DFT results

* ferroelectric orthorhombic HfO2, (001) in-plane biaxial strain of +0.75%: LDA mean atomic volume 10.8 Å³/atom; vs lab value: unstrained HfO2 (P21/c): volume 11.53 Å³/atom (diffraction)
* TiSiC2 (Cm), at 2 GPa: PET-OMAD-S (machine-learned potential) mean atomic volume 11.5 Å³/atom